Computed values

crystal  symmetry  case  theory  remark  result  experiment
Y2TaNbO8  P2, no. 3  at a pressure of 8 GPa  GGA-PBE  -  volume 11.9 A^3/atom  -
B2 nickel monoaluminide  Pm-3m, no. 221  -  r²SCAN  -  volume 11.7 A^3/atom  volume = 11.96 Å³/atom (diffraction)
GeScSbSe4  I-4m2, no. 119  uniaxial strain ε = +1.2% along [001]  r²SCAN  -  volume 25.1 A^3/atom  -
ZnTlGaO4  R3m, no. 160  -  GGA-PBE  -  calculated lowest direct band-gap energy E_dir 0.355 eV  -
InBNP  P-6m2, no. 187  -  rVV10  -  compression modulus 64 GPa  -
Cd3Hg2S2Te3  Cm, no. 8  -  LDA  -  shortest bond length from Hg to its first coordination sphere 2.538 Å; maximum distance from Hg to its first-shell neighbors 2.785 Å  -
CuPt-ordered GaAlAs2  R3m, no. 160  -  PBE+D3(BJ)  -  calculated band-gap energy 0.85 eV  -
SnSb2Te4  -  2D slab, +1.5% equibiaxial in-plane strain  r²SCAN  -  electron band mass 0.11 mₑ  -
EuSrO2  P2/m, no. 10  uniaxial strain ε = +3.6% along [001]  LDA  -  calculated band-gap energy 0.00 eV  -
cubic CaVO3  -  -  SevenNet-l3i5 (machine-learned potential)  -  volume 11.4 A^3/atom  -
SrBiFeMnO6  R3, no. 146  -  PET-OMat-S (machine-learned potential)  -  volume 12.1 A^3/atom  -
Ti3Ta3C4Si2  P3m1, no. 156  -  PET-OMat-S (machine-learned potential)  -  shear modulus (VRH average) 127.0 GPa; Young's modulus E in the Hill approximation 317.1 GPa; C11 352.5 GPa; C12 121.6 GPa; C13 144.9 GPa; C33 368.9 GPa  -
K3InF6  Fm-3m, no. 225  -  r²SCAN  -  electron band mass 0.58 mₑ  -
InBSb2  P-4m2, no. 115  -  revPBE  -  calculated band-gap energy 0.00 eV  -
CuCo6Ni  Pm, no. 6  -  GGA-PBEsol  doubtful  DOS within ~0.2 eV of EF 1.125 states/eV per atom  -
TaPI  P-6m2, no. 187  P-6m2 atomic arrangement with 35% mixed pairs  PBE+D3(BJ)  -  volume 21.9 A^3/atom  -